Computed values

optB88-vdW predicts that SbI3Cl8 (P-1, No. 2) (+1% uniaxial strain along [100]) has a theoretical smallest valence-to-conduction band gap at the same k-point of 0.918 eV.
HSE06@PBE gives KLiTa2O6 (R32, No. 155) (at 8 GPa) a theoretical VBM–CBM gap of 4.5 eV.
DFT (PBEsol) gives LuBiAl2O6 (P4/mmm, No. 123) a wavenumber of the lowest-lying optical phonon at the Brillouin zone centre (negative if imaginary) of -246.2 cm-1.
r2SCAN meta-GGA predicts that LuNi2Si2 (I4/mmm, No. 139) (-2% biaxial strain in the (001) plane) has a wavenumber of the lowest-lying optical phonon at the Brillouin zone centre (negative if imaginary) of 148.5 cm-1.
DFT (PBE) gives SrNi5In (Pnma, No. 62) a maximum spin magnetic moment on a single atom of 0.360 μ_B.
r2SCAN meta-GGA gives InGaAlP3 (Cm) a ΔEf of -0.5 eV atom⁻¹.
DFT-LDA gives CaMnSi (P4/nmm, No. 129) a D(E) averaged from about 0.2 eV below to about 0.2 eV above EF of 0.755 states/eV per atom, a spin polarization P close to the Fermi level of 6.61 % and a maximum spin magnetic moment on a single atom of 1.723 μ_B. Experiment gives it an ordered moment of 3.27 μB (powder, for Mn, neutron diffraction).
DFT (PBEsol) predicts that corundum-type Ti2O3 (R-3c) (+1% biaxial strain in the (0001) plane) has a length of lattice vector a of 5.095 Å, a cell length c of 13.74 Å, a mass per unit volume of 4.635 g cm⁻³, an average nearest-neighbor distance ⟨dNN⟩ of 2.008 Å, a shortest O nearest-neighbour distance of 2.008 Å and a distance from O to its farthest first-shell neighbor of 2.063 Å. Experimentally, unstrained Ti2O3 (corundum, R-3c) has a = 5.149, c = 13.642 Å (298 K). Experimentally, unstrained Ti2O3 (hexagonal, R-3c) has a density of 4.6 g/cm³ (theoretical density).